First-principles data

MACE-MPA-0 (machine-learned potential) gives MnZnTe2 (Cm) ((010) in-plane biaxial strain of -0.75%) a cell volume per atom of 31.1 Å3/atom.

rev-vdW-DF2 predicts that Ga4N3Sb (P3m1) (at a pressure of 0.5 GPa) has a cell volume per atom of 15.3 Å3/atom.

Measurements on unstrained RbOs2O6 (Fd-3m) find a volume of 14.37 Å³/atom (300 K, diffraction). MACE-MPA-0 (machine-learned potential) predicts that RbOs2O6 β-pyrochlore ((001) in-plane biaxial strain of -2.25%) has a cell volume per atom of 14.6 Å3/atom.

PBE predicts that GaAlO3 (R-3c) has a cell volume per atom of 9.5 Å3/atom.

In experiments on MgGeO3 (C2/c), the volume is 10.88 Å³/atom (293 K, diffraction). MACE-MPA-0 (machine-learned potential) gives clinopyroxene MgGeO3 (C2/c) a cell volume per atom of 11.3 Å3/atom.

Stillinger-Weber (force field) gives CdHg3Se2Te2 (Pm) ((001) in-plane biaxial strain of -1.2%) a cell volume per atom of 30.3 Å3/atom.

LDA predicts that Sn4Ge7Si (P3m1) has a cell volume per atom of 25.5 Å3/atom.

r2SCAN gives Mg6AlSn (P-6m2) a cell volume per atom of 21.4 Å3/atom.